First-principles data

Within DFT (PBE), MgCdSSe (P3m1) (-2.4% biaxial strain in the (10-10) plane, other dimensions held) is found to have a nearest-neighbor distance averaged over all atoms of 2.510 angstrom, a shortest Cd nearest-neighbour distance of 2.527 angstrom and a maximum first-shell bond length around cadmium of 2.603 angstrom.
Al5GaN6 (P31m) was studied in DFT (r2SCAN), where its hole effective mass (harmonic mean over directions) equals 0.662 m0, its G$_{Hill}$ equals 129.4 GPa, its Young's modulus (Voigt–Reuss–Hill average) equals 321.7 GPa, its C11 equals 399.9 GPa and its C12 equals 137.1 GPa.
TaW5N6 (P3m1) (on the lattice of TaNb5N6) was studied in DFT (PBE), where its average DOS within approximately ±0.4 eV of the Fermi level equals 0.752 states/eV per atom.
Within r2SCAN+rVV10, InCuH$_2$O$_2$ (P$\bar{4}$m2) (pressure: 6 GPa) (remark: doubtful) is found to have an average DOS within approximately ±0.2 eV of the Fermi level of 0.075 states/eV per atom.
Within DFT (PBE), GeSi$_2$O$_6$ (C222) (pressure: 4 GPa) (remark: doubtful) is found to have a shortest Ge nearest-neighbour distance of 1.733 angstrom and a maximum first-shell bond length around germanium of 1.733 angstrom.
Within DFT (PBEsol), Ti$_3$Ta$_3$Al$_2$C$_4$ (P3m1) ((10$\bar{1}$0) biaxial strain, ε = -0.5%) is found to have a cell volume per atom of 12.6 Å3/atom.
Within PBE+U, Li$_2$GdIn$_4$ (Pnma) is found to have a max. atomic spin moment m$_s$ of 6.970 Bohr magnetons.
Within rSCAN, rutile TaO2 (P42/mnm) (at 6 GPa) is found to have an average DOS within approximately ±0.2 eV of the Fermi level of 0.363 states/eV per atom.
Within DFT (PBEsol), Zn$_3$SeTe$_2$ (P$\bar{3}$m1) is found to have a formation energy of -0.23 eV atom⁻¹.
Within DFT-LDA, CdZnSeTe (P3m1) is found to have a hole effective mass (harmonic mean over directions) of 0.184 m0.
Within MACE-MPA-0 (machine-learned potential), Cr3ReSi4 (R3) is found to have a bulk modulus B of 214 GPa.
copper(II) sulfide (P4$_2$/mmc) (+3% equibiaxial strain in (001), other strain components zero) was studied in DFT (PBEsol), where its average DOS within approximately ±0.2 eV of the Fermi level equals 0.397 states/eV per atom, its average band velocity magnitude at E$_F$ equals 6.190 10⁵ m/s and its energy relative to the unstrained structure equals 12.90 meV/atom.
CoMnSb (I$\bar{4}$m2) was studied in vdW-DF-cx (remark: not the ground state), where its average DOS within approximately ±0.4 eV of the Fermi level equals 0.875 states/eV per atom and its max. atomic spin moment m$_s$ equals 3.216 Bohr magnetons.
Within DFT-LDA, L12 scandium trialuminide (Pm$\bar{3}$m) (remark: without LO-TO splitting) is found to have a top zone-centre optical mode of 343 cm⁻¹.
Within DFT (PBEsol), ordered GaP$_{0.8}$As$_{0.2}$ (R3m) (remark: doubtful) is found to have an electron effective mass m* of 0.32 m0.
zinc metasilicate (C2/m) was studied in MACE-MPA-0 (machine-learned potential), where its lowest zone-center optical phonon frequency (negative if imaginary) equals 100.8 cm⁻¹.
Within DFT (PBE), β-strontium disilicide ([001] axis strained uniaxially by +2.4%) is found to have a cell volume per atom of 23.1 Å3/atom. Experiment gives unstrained SrSi2 (I41/amd) a volume of 22.63 Å³/atom (diffraction).
Pt$_2$Ni$_2$SiGe$_3$ (Pm) ((001) biaxial strain, ε = +1%) was studied in DFT (PBEsol), where its lattice parameter a equals 5.493 angstrom, its lattice parameter b equals 3.592 angstrom, its length of lattice vector c equals 5.870 angstrom, its mass density equals 10.80 g/cc, its nearest-neighbor distance averaged over all atoms equals 2.369 angstrom and its shortest Ni nearest-neighbour distance equals 2.267 angstrom.
Within DFT (PBEsol), ordered Sn$_{0.625}$Ge$_{0.375}$ (P$\bar{4}$3m) is found to have a G$_{Hill}$ of 27.31 GPa, a Young's modulus (Voigt–Reuss–Hill average) of 69.10 GPa, a C11 of 75.18 GPa, a C12 of 35.91 GPa, a C44 of 34.07 GPa and a ν$_H$ of 0.265.
Rb$_3$Bi (Fm$\bar{3}$m) (pressure: 2 GPa) was studied in DFT (PBEsol), where its electron effective mass m* equals 0.09 m0.
CoNiCuAl$_3$ (Amm2) was studied in AM05, where its cell volume per atom equals 11.9 Å3/atom.
Within DFT (r2SCAN), TaNb$_3$As$_2$P$_2$ (Cm) (+2% equibiaxial strain in (001), other strain components zero) is found to have a computed band gap E$_g$ of 0.00 eV.
Within MACE-MPA-0 (machine-learned potential), Sc$_2$InGaSe$_6$ (P$\bar{6}$m2) is found to have a cell volume per atom of 26.2 Å3/atom.
Within optB88-vdW, GeHfN$_2$ (R$\bar{3}$m) (remark: without LO-TO splitting) is found to have a top zone-centre optical mode of 559 cm⁻¹.
Within rev-vdW-DF2, Ge2NF (Aem2) is found to have a lattice parameter a of 7.728 angstrom, a lattice parameter b of 5.474 angstrom, a length of lattice vector c of 5.597 angstrom, a mass density of 5.001 g/cc, a nearest-neighbor distance averaged over all atoms of 2.004 angstrom and a shortest Ge nearest-neighbour distance of 1.945 angstrom.
Ru4Co (R-3m) was studied in PET-OMat-S (machine-learned potential), where its cell volume per atom equals 13.3 Å3/atom.
Within SevenNet-l3i5 (machine-learned potential), Ag$_7$Cu$_5$Sn$_3$Sb (Pmm2) (remark: without LO-TO splitting) is found to have a top zone-centre optical mode of 163 cm⁻¹.
In$_2$GaAlAs$_4$ (Pmm2) was studied in DFT (PBE), where its lattice parameter a equals 4.211 angstrom, its lattice parameter b equals 4.214 angstrom, its length of lattice vector c equals 11.95 angstrom, its mass density equals 4.903 g/cc, its nearest-neighbor distance averaged over all atoms equals 2.563 angstrom and its shortest In nearest-neighbour distance equals 2.646 angstrom.
Ir2CoNi5Si8 (Pm) was studied in DFT (PBE), where its lattice parameter a equals 5.260 angstrom, its lattice parameter b equals 3.338 angstrom, its length of lattice vector c equals 11.69 angstrom, its mass density equals 7.779 g/cc, its nearest-neighbor distance averaged over all atoms equals 2.308 angstrom and its β (conventional cell) equals 90.08 degrees.
Within DFT (PBE), NbCo$_2$Al (P4/mmm) is found to have a lowest zone-center optical phonon frequency (negative if imaginary) of 162.3 cm⁻¹.
Within DFT (PBE), Fe$_2$IrNi (P4/mmm) is found to have a cell volume per atom of 12.6 Å3/atom.
Within DFT (PBEsol), sodium lanthanum sulfide (I4$_1$/amd) (initially I41/amd) is found to have a cell volume per atom of 24.8 Å3/atom.